r2SCAN meta-GGA run on diamond-cubic Ge (Fd-3m), (001) surface, 5.7 Å film, hydrogen-capped finished: electron affinity = 2.97 eV
rev-vdW-DF2 run on monoclinic InGa5Te6 (#8), 2D slab, 2L finished: electron affinity = 3.96 eV
GGA-PBE run on orthorhombic ordered Si0.5Sn0.5 (#44), (100) slab, slab thickness 8.4 Å, H-passivated finished: electron affinity = 3.42 eV
r2SCAN+rVV10 run on hexagonal BN (#187), 2D slab, 1-layer finished: electron affinity = 0.86 eV; vs experiment: BN (cubic, F-43m): electron affinity = -0.3 eV
LAK run on trigonal ordered CdS0.5Se0.5 (#156), (11-20) slab, 10.5 Å slab finished: electron affinity = 4.02 eV
PW91 run on trigonal CaCd2As2 (#164), (11-20) slab, 4.5 Å slab finished: electron affinity = 3.70 eV
GGA-PBE run on trigonal Cu2InScO4 (#164), (11-20) slab, 5.0 Å slab finished: electron affinity = 3.95 eV
WC run on α-cristobalite SiO2, (001) slab, 5.3 Å slab finished: electron affinity = 4.08 eV; vs experiment: SiO2 (phase not stated): electron affinity = 0.9 eV
DFT-LDA run on trigonal Sn3SSe2 (#164), (10-10) slab, 14.4 Å slab finished: electron affinity = 4.52 eV
HSE06@PBE run on rhombohedral ordered In0.5Al0.5Sb (#160), (11-20) slab, 11.4 Å slab finished: electron affinity = 3.86 eV
HSE06@PBE run on orthorhombic PbSe (#63), 2D slab, 1-layer (remark: doubtful: the k-points may have missed a band edge, or a crossing of bands) finished: electron affinity = 2.97 eV; vs experiment: PbSe (Fm-3m): electron affinity = 4.2 eV
GGA-PBEsol run on orthorhombic ZrO2 (#62), (001) slab, 19.4 Å slab finished: electron affinity = 2.42 eV; vs experiment: ZrO2 (phase not stated): electron affinity = 2.5 eV
HSE06 hybrid DFT run on MoSe2, 2D slab finished: electron affinity = 3.50 eV
GGA-PBE run on hexagonal Zn3SSe2 (#186), (10-10) slab, 10.3 Å slab finished: electron affinity = 3.96 eV
GGA-PBE run on cubic BaF2 (#225), (111) slab, 7.2 Å slab finished: electron affinity = 1.19 eV
HSEsol run on BSb, Ge dopant on a B site in a sheet, substituted fraction x = 1/16 (remark: doubtful: the step to a band edge, which was taken from another method's bands, may not hold here) finished: electron affinity = 4.67 eV
TPSS run on antifluorite K2S, (111) slab, 4.2 Å slab finished: electron affinity = 1.02 eV
DFT-LDA run on HgTe, (110) film, about 7 Å thick, with S for the outermost Te finished: electron affinity = 5.17 eV
DFT-LDA run on rh-In2O3, (0001) slab, 7.3 Å slab finished: electron affinity = 5.59 eV; vs experiment: In2O3 (Ia-3): electron affinity = 4.5 eV
GGA-PBE run on ordered MoTe1.25Se0.75, 2D slab (remark: doubtful) finished: electron affinity = 3.87 eV
rev-vdW-DF2 run on cubic ThPdSn (#216), (110) slab, 14.2 Å slab finished: electron affinity = 3.66 eV
HSE06@PBE run on 1T-HfSe2 (P-3m1), sheet, 1 layer finished: electron affinity = 4.62 eV
r2SCAN+D3(BJ)-ATM run on monoclinic ScCu3In2O6 (#12), (010) slab, 14.8 Å slab finished: electron affinity = 3.43 eV
GGA-PBE run on orthorhombic ordered Ge0.5Sn0.5O2 (#65), (010) slab, 9.8 Å slab finished: electron affinity = 6.15 eV
BLYP+D3(BJ) run on tetragonal ordered ZnSe0.8Te0.2 (#119), (100) slab, 6.1 Å slab finished: electron affinity = 3.23 eV
r2SCAN meta-GGA run on cubic CaCl2 (#225), (311) slab, 10.0 Å slab finished: electron affinity = 2.53 eV
GGA-PBEsol run on InS, 2D slab finished: electron affinity = 4.74 eV
GGA-PBE run on hexagonal Cs3HBr2 (#187), (11-20) slab, 7.3 Å slab finished: electron affinity = 1.27 eV
DFT-LDA run on 3R-MoTe2, 2D slab, 2L (remark: doubtful) finished: electron affinity = 4.05 eV; vs experiment: MoTe2 (P63/mmc): electron affinity = 4.14 eV (film, 5.6 nm, UPS valence edge combined with the Tauc gap)
GGA-PBEsol run on Sn2Ge2SeS7, sheet (remark: doubtful) finished: electron affinity = 5.59 eV
PBE+D3(BJ) run on β-Si3N4, (0001) slab, 4.4 Å slab finished: electron affinity = 4.41 eV; vs experiment: Si3N4 (amorphous): electron affinity = 2 eV
HSE06@PBE run on orthorhombic Ga2AlAs3 (#44), (100) slab, 10.2 Å slab finished: electron affinity = 3.94 eV